Calculated properties

When MgGa2SiN4 [Pmm2] is calculated with DFT (LDA), the atomic volume is 10.9 Å3/atom.
When monoclinic SiO$_{2}$ [Cc, no. 9] is calculated with DFT-PBEsol, the atomic volume is 15.5 Å3/atom. Measurements on it find a volume of 14.74 Å³/atom (diffraction).